Simulation summary

DFT-PBEsol run on rhombohedral BaZnS₂O₈ (No. 148) finished: Hill shear modulus = 32.17 GPa, E_VRH = 81.63 GPa, stiffness matrix element C11 = 117.9 GPa, stiffness matrix element C12 = 39.97 GPa, stiffness matrix element C13 = 40.71 GPa
hybrid DFT (HSE06) run on orthorhombic Sc₄LiCu (No. 65) finished: total magnetic moment per atom = 0.4 Bohr magnetons per atom
PET-MAD-S 1.6 (machine-learned potential) run on trigonal MgLaCuP₂ (No. 156) finished: formation enthalpy = -1.1 eV atom⁻¹
SevenNet-0 (machine-learned potential) run on rhombohedral SnPbO₃ (No. 146) finished: mean atomic volume = 19 Å³ per atom; vs measured: SnPbO3 (Fd-3m): volume 15.39 Å³/atom (diffraction)
optPBE-vdW run on tetragonal YNbO₄ (No. 141) finished: mean atomic volume = 15 Å³ per atom; vs measured: YNbO4 (C2/c): volume 12.36 Å³/atom (diffraction)
HSE06+BSE run on rhombohedral KBe₂BO₃F₂ (No. 155) finished: lowest direct exciton binding energy = 1.360 eV, BSE refractive index at 589 nm = 1.552; vs measured: refractive index 1.4 (single crystal, at 656.3 nm, along c)
DFT (r2SCAN) run on hexagonal Ni₂Ge (No. 189) finished: phonon-limited basal-plane resistivity at 300 K = 19.83 μΩ-cm, c-axis ρe-ph at 300 K = 13.09 μΩ-cm, electron-phonon coupling constant λ = 0.242, average distance an electron travels between collisions at 300 K = 9.890 nm
DFT-PBEsol run on monoclinic Cu₂MnGeSe₃Te (No. 8) finished: formation enthalpy = -0.2 eV atom⁻¹
AK13 run on tetragonal SrHgF₄ (No. 123) finished: extinction coefficient k at 193 nm = 0.699, long-wavelength index of refraction (isotropic average) = 1.583, refractive index difference ne − no = -0.033
GW (G0W0@HSE06) run on monoclinic HgIn₂Se₂Te₂ (No. 5) finished: computed direct band gap = 1.454 eV
PBEsol+DMFT run on HfTa2V3C6 (P4/mmm) finished: largest long-lived d-shell local moment in the paramagnetic state = 0.250 Bohr magnetons, highest instantaneous on-site magnetic moment of the d electrons = 1.790 Bohr magnetons, ratio of the quasiparticle effective mass to the band mass = 1.210
optB88-vdW run on LaScC (Pmmn) finished: formation enthalpy = -0.4 eV atom⁻¹
DFT (r2SCAN) run on tetragonal scheelite BiVO4 (I41/a), -1% biaxial strain in the (001) plane finished: strain-induced change in total energy = 1.872 meV per atom, average in-plane stress (tensile positive) = -2.389 GPa
WC run on CaSnSe2 (R-3m) finished: electron effective mass = 0.19 m₀
hybrid DFT (HSE06) run on tetragonal ZrGeO₄ (No. 141) finished: computed direct band gap = 6.313 eV
GFN1-xTB (tight binding) run on cubic ordered Si₀.₇₅Ge₀.₂₅C (No. 215) finished: mixing energy relative to SiC and GeC in the F4̄3m structure = -58.43 meV per atom
SevenNet-0 (machine-learned potential) run on In5AlN6 (R3) finished: mean atomic volume = 15 Å³ per atom
PET-OMAD-S (machine-learned potential) run on orthorhombic ordered Hf₀.₅Zr₀.₅Pd (No. 47) (remark: doubtful) finished: mean atomic volume = 18 Å³ per atom
rev-vdW-DF2 run on Ti2Ru (Cmcm) finished: computed energy gap = 0.0 eV
PET-OMAD-S (machine-learned potential) run on Ga4Sb3As (P3m1) finished: mean atomic volume = 27 Å³ per atom
rev-vdW-DF2 run on triclinic Al₂IClBr₄ (No. 1) finished: electron effective mass = 0.90 m₀
DFT-PBEsol run on trigonal CsNaPbF₆ (No. 149) finished: lowest zone-center optical phonon frequency (negative if imaginary) = 49.81 cm-1, relative permittivity εr (electronic contribution, averaged over directions) = 2.052, long-wavelength index of refraction (isotropic average) = 1.433, refractive index difference ne − no = -0.006
hybrid DFT (HSE06) run on monoclinic Cu₂CdSiSe₃Te (No. 8) finished: lowest zone-center optical phonon frequency (negative if imaginary) = 46.95 cm-1
PET-MAD-S 1.6 (machine-learned potential) run on orthorhombic Ta₅MoN₆ (No. 44) finished: Hill shear modulus = 176.2 GPa, E_VRH = 439.5 GPa, Hill-averaged Poisson ratio = 0.247, longitudinal sound velocity vl (polycrystalline) = 6.284 km/s, aggregate shear-wave velocity VS = 3.643 km/s, elastic Debye temperature θD = 536.3 K
DFT (LDA) run on As2Se3 (R-3m), +2.4% biaxial strain in the (0001) plane finished: mean atomic volume = 22 Å³ per atom; vs measured: unstrained As2Se3 (P21/c): volume 25.62 Å³/atom (diffraction)
DFT-PBEsol run on rhombohedral KLaTl₂I₆ (No. 146) finished: mean atomic volume = 47 Å³ per atom
MACE-MPA-0 (machine-learned potential) run on trigonal ordered Ga₀.₅Al₀.₅P (No. 156), [112̄0] axis strained uniaxially by +1% finished: strain-induced change in total energy = 0.737 meV per atom, uniaxial normal stress (compression negative) = 1.124 GPa
HISS run on FrK2TaO4 (I-42m) finished: computed direct band gap = 5.782 eV, hole effective mass mh* harmonically averaged over directions = 2.446 m₀, Hill shear modulus = 11.39 GPa, E_VRH = 30.53 GPa, stiffness matrix element C11 = 68.05 GPa, stiffness matrix element C12 = 18.29 GPa
PET-MAD-S 1.6 (machine-learned potential) run on tetragonal MgInAlTe₄ (No. 82) finished: B0 = 26 GPa
r2SCAN+SOC run on trigonal Ga₅BN₆ (No. 156) finished: electron effective mass = 0.22 m₀
SevenNet-0 (machine-learned potential) run on rhombohedral Ti₃Mo₂Si₂C₇ (No. 160), (0001) biaxial strain, ε = -2.25% finished: strain-induced change in total energy = 8.051 meV per atom, average in-plane stress (tensile positive) = -4.873 GPa
HSEsol run on Ti3Co2PtGe3 (R32) finished: density of states within about 0.4 eV of the Fermi energy = 0.299 states/eV per atom, spin polarisation of the electronic states near the Fermi level = -10.18 %, max. atomic spin moment ms = 1.342 Bohr magnetons, mixing energy relative to TiPtGe and TiCoGe in the P6̄m2 structure = -34.36 meV per atom